{"formula": "Ca2N", "sg": "No. 166", "case": "+1.5% biaxial strain in the (0001) plane", "xc": "DFT-PBEsol", "lattice constant a [Å]": 3.611, "lattice constant c [Å]": 18.97, "density [g/cm³]": 2.190, "mean distance to the nearest neighbour [Å]": 2.422, "shortest distance from Ca to its first shell of neighbours [Å]": 2.422, "longest distance from Ca to its first shell of neighbours [Å]": 2.422, "observed": "unstrained Ca2N (R-3m): a = 3.62 Å"}